1. Zn4SeS2Te [I-4]: Stillinger-Weber (force field) polycrystalline transverse sound velocity 2.687 km s⁻¹, Debye temperature (elastic) 315.6 K
2. VP4 [C2/c], (001) surface, 5.4 Å film: MS1 work function 5.1 eV
3. monoclinic Sr₂MgTeO₆ [C2/m], Se at the O position (5-fold site), 1-in-24 replacement: HISS calculated widest band gap in the vicinity of the Fermi level 4.746 eV, calculated gap between the highest occupied and lowest unoccupied levels 4.746 eV
4. Ti3GaC [C2/m]: r²SCAN volume per atom 14 A^3/atom
5. orthorhombic AgCu₂Al₂In₂ [Amm2]: PET-OMat-S (machine-learned potential) (remark: doubtful: the cell and its end members may not have kept one structure) mixing enthalpy with respect to I4mm AgCu₂Al₄ and I4mm AgCu₂In₄ 70.62 meV/atom
6. Ti4Mo [P-1], neutral Ti-on-Mo antisite, 30-atom cell, Ti-rich: LDA (remark: doubtful: it includes the strain energy of another functional's geometry) energy of formation 0.1 eV
7. monoclinic ordered NbMoS₁.₅Se₂.₅ [Cm], 2D sheet, layer number N = 1: r2SCAN+rVV10 cleavage energy 0.4 J m-2
8. monoclinic BaSn₅Te₆(010) [C2/m], 20.4-Å-thick slab: r²SCAN IP 4.9 eV
9. In2AlAs3 [P63mc], (10-10) surface, 3.6 Å film: PBEsol IP 5.1 eV
10. PdAl [P213], Ag substituting for Pd, 1 in 16: OFR2 D(E) averaged from about 0.4 eV below to about 0.4 eV above E_F 0.224 states/eV per atom
11. hexagonal Ti₄AuZnC₂(11-20) [P-6m2], 7.6-Å-thick slab: HSE06 work function 3.4 eV
12. tetragonal Pd₂NiAu [P4/mmm]: r²SCAN unit-cell parameter a 2.826 Å, c lattice constant 7.306 Å
13. rhombohedral Ti₂CSb(11-20) [R-3m], 9.6-Å-thick slab: vdW-DF-cx work function 4.1 eV
14. monoclinic Rb₂AgCl₇(100) [C2/m], 10.0-Å-thick slab: LDA (remark: doubtful: it includes the strain energy of another functional's geometry) surface energy per unit area 0.2 J m-2
15. inverse Heusler Fe2CoSi [F-43m]: PBEsol total magnetic moment per atom 1.2 Bohr magnetons per atom [measured: saturation moment per atom 1.248 μB (inverse Heusler Xa (Hg2CuTi type))]
16. tetragonal AgGa₂Se₄ [P-42m], neutral vacancy on the Ga sublattice, simulation box of 28 atoms: HSE06 D(E) averaged from about 0.4 eV below to about 0.4 eV above E_F 0.285 states/eV per atom
17. orthorhombic YWB₄(010) [Pbam], 17.4-Å-thick slab: r²SCAN average nearest-neighbor distance 1.998 Å, height difference between the highest and lowest nuclei in the film 15.85 Å, shortest interatomic contact 1.683 Å
18. Ca4Pd2N [I4/mmm], neutral N vacancy, 35-atom cell: PBEsol D(E) averaged from about 0.4 eV below to about 0.4 eV above E_F 0.466 states/eV per atom
19. tetragonal ordered Si₀.₅Ge₀.₁Sn₀.₄ [I-4m2]: r²SCAN unit-cell parameter a 4.186 Å, c lattice constant 29.68 Å
20. monoclinic SnPtS₂Se₂ [Cm], 2D sheet, layer number N = 1: LDA (remark: doubtful) IP 5.5 eV
21. Y4ZrSi3 [P-31m]: SCAN D(E) averaged from about 0.4 eV below to about 0.4 eV above E_F 0.678 states/eV per atom
22. rhombohedral Pd₈AuSn₆ [R-3], neutral native Pd interstitial, 30-site supercell, all Δμ = 0 relative to the elemental phases: r2SCAN+SOC (remark: doubtful: it includes the strain energy of another functional's geometry) energy of formation -0.7 eV
23. Hf2Pd2Cu2InGa [P-4m2]: rMS-RPBEl D(E) averaged from about 0.4 eV below to about 0.4 eV above E_F 0.376 states/eV per atom
24. monoclinic ordered Mg₀.₁₂₅Cd₀.₁₂₅Zn₀.₇₅O [Pm], P at the O position (site 5 of 8), 1-in-16 replacement: HSE06 energy of substitution 5.1 eV
25. monoclinic CaWO₄ [P2/c]: PBEsol volume per atom 13 A^3/atom [measured: CaWO4 (I41/a): volume 13.04 Å³/atom (298 K, diffraction)]
26. Ru₂Co₃, film, in (100) orientation,, t_film ≈ 11 Å, surface ∥ parent {211}_cubic, outermost Ru → Fe: PBEsol (remark: doubtful) work function 4.5 eV
27. trigonal PdNi₂InSb [P3m1], neutral In-on-Pd antisite, simulation box of 30 atoms: HSE06 D(E) averaged from about 0.4 eV below to about 0.4 eV above E_F 0.371 states/eV per atom
28. ZrAuCu [I4mm], (100) surface, 8.5 Å film: r²SCAN work function 4.0 eV
29. monoclinic Hf₂N₂O [P2₁/m]: HSE06 calculated widest band gap in the vicinity of the Fermi level 2.290 eV, calculated gap between the highest occupied and lowest unoccupied levels 2.290 eV
30. tetragonal AgBGeO₄(100) [I-4], 4.9-Å-thick slab: HLE17 IP 7.3 eV
31. monoclinic Pt₃Si, Au at the Pt position (site 1 of 3), 1-in-24 replacement: PBEsol energy of substitution 0.9 eV
32. monoclinic Cu₂CdSnS₃Se [Cm]: HSE12s calculated gap between the highest occupied and lowest unoccupied levels 1.337 eV